Heusler Ru2TiAl [Fm-3m] / r²SCAN / bulk modulus: 226 GPa
Au4 N8 Ti11 [R-3m] / PBEsol / bulk modulus: 222 GPa
Cu1 Ni3 Si8 [Pm-3m] / r²SCAN / bulk modulus: 151 GPa
Al3 O6 Ti1 [P1] / r²SCAN+U / bulk modulus: 237 GPa
Ag1 Na3 S4 Se4 Y4 [C2/m] / r²SCAN / bulk modulus: 49 GPa
ThAu2InAl [P4/nmm] / r²SCAN / bulk modulus: 117 GPa
Ag2HfI6 [Fdd2] / r²SCAN+rVV10 / bulk modulus: 21 GPa
Sb2 Se3 [P2_1/m] / r²SCAN+rVV10 / bulk modulus: 27 GPa [experimental value: Sb2 Se3 (Pnma): bulk modulus 30 GPa (powder, pressure-volume equation of state)]